Simulation summary

In the lab, MoSeS (P3m1) shows an optical gap of 1.78 eV (film, 1 layer, 0 K, photoluminescence of the neutral exciton). HSE06@PBE predicts that MoSeS (P-3m1) has a calculated bandgap energy of 1.16 eV. DFT (LDA) gives Hg6S2Se3Te (P3m1) (at the lattice parameters of Cd6S2Se3Te) a bulk modulus B of 65 GPa. In experiments on SbSI (Pnma), the smallest direct gap is 1.88 eV (paraelectric, along c, 298 K, E parallel to c, absorption edge). PBE+D3(BJ) predicts that SbSI (Pnma) (relaxed from Pnma) has a calculated smallest direct gap of 1.661 eV. DFT-PBE gives InScAl2N4 (P3m1) a lowest optical phonon frequency at Γ (imaginary shown as negative) of 84.02 1/cm. DFT-PBE predicts that a sheet of AuHO2 (remark: doubtful) has an electron affinity χ of 5.07 eV. PET-MAD-S 1.6 (machine-learned potential) gives GeSi5 (P3m1) (at 2 GPa) (remark: without LO-TO splitting) a highest Γ-point phonon frequency of 515 1/cm. DFT-r2SCAN predicts that a sheet of W2MoS3Se3 (+3.6% uniaxial strain in its plane, at right angles to a shortest lattice vector) has a cell parameter a of 3.228 Å, a length of lattice vector b of 17.48 Å, an average nearest-neighbor distance of 2.453 Å, a distance between the outermost atomic planes of 3.363 Å, a smallest first-neighbour distance of selenium of 2.529 Å and a longest Se–X distance (X = first-shell neighbor) of 2.579 Å. DFT-PBE predicts that LaNi3 (R-3m) ((0001) plane strained biaxially by +1%) (remark: doubtful) has a DOS within ~0.4 eV of EF of 0.843 states/eV per atom. LDA (VWN) gives InPtZn (Imma) (+2.4% uniaxial strain along [001]) a calculated bandgap energy of 0.00 eV. PET-OMat-S (machine-learned potential) gives TaCoCu (Cmcm) an arithmetic mean of the Voigt and Reuss shear moduli of 71.85 GPa, a Hill Young's modulus EH of 191.2 GPa, a polycrystalline Poisson's ratio ν (Hill average) of 0.331, a speed of sound (longitudinal, polycrystalline) of 4.726 km s⁻¹, a S-wave velocity of the polycrystalline material of 2.376 km s⁻¹ and a Debye temperature (elastic) of 335.7 K. Stillinger-Weber (force field) gives ordered CdSe0.5Te0.5 (R3m) (at the lattice parameters of Hg2SeTe) a bulk modulus B of 47 GPa. PET-OMat-S (machine-learned potential) predicts that TaNbCN (P63mc) ((0001) plane strained biaxially by -1.6%) has a total energy per atom referenced to zero strain of 9.109 meV atom⁻¹ and an average of the two in-plane principal stresses (tension taken as positive) of -8.081 GPa. DFT (LDA) predicts that Pt8PI (P-4) (remark: doubtful: it includes the strain energy of another functional's geometry) has an E_f of 0.11 eV per atom. EAM (force field) predicts that FePtNi6 (Fm-3m) ((111) plane strained biaxially by -2%) has a mean atomic volume of 10.8 A^3/atom. DFT-PBE gives Cr3Nb2WN6 (Cmmm) a DOS within ~0.4 eV of EF of 0.510 states/eV per atom, a spin polarisation in the vicinity of the Fermi level of -0.33 % and a largest atomic spin magnetic moment of 2.405 Bohr magnetons. SevenNet-l3i5 (machine-learned potential) gives RuNi2Sn (Fm-3m) a lowest optical phonon frequency at Γ (imaginary shown as negative) of 118.6 1/cm. HSE06@PBE predicts that HfSnSi2O8 (I-4) has a calculated bandgap energy of 4.86 eV. PET-OMAD-S (machine-learned potential) gives AlBN2 (P3m1) ((0001) plane strained biaxially by -1%) a lowest optical phonon frequency at Γ (imaginary shown as negative) of 152.2 1/cm. DFT-PBEsol gives ordered Hf0.8Zr0.2O2 (C2/m) (remark: doubtful) an electron effective mass m* of 0.94 m₀. DFT-PBE predicts that ordered Hf0.25Zr0.75O2 (P-4m2) ((001) plane strained biaxially by +1.6%) has a cell parameter a of 3.667 Å, a c-axis length of 10.45 Å, a volumetric mass density of 6.854 g cm⁻³, an average nearest-neighbor distance of 2.089 Å, a smallest first-neighbour distance of zirconium of 2.089 Å and a longest Zr–X distance (X = first-shell neighbor) of 2.091 Å. WC predicts that NaLiAl2O4 (Pc) ((100) plane strained biaxially by -2%) has an electron effective mass m* of 0.44 m₀. DFT-HSE06 predicts that ordered Sn0.5Ge0.25Si0.25 (P3m1) ((0001) plane strained biaxially by +1.5%) has a calculated bandgap energy of 0.00 eV. DFT-PBEsol gives GaAl2AsSb2 (Imm2) (at 1.5 GPa) a lowest optical phonon frequency at Γ (imaginary shown as negative) of 57.74 1/cm. PBEsol+D3(BJ) predicts that ordered Sn0.25Si0.75O2 (P2/m) (uniaxial [001] strain of +1.5%) has an electron effective mass m* of 0.42 m₀.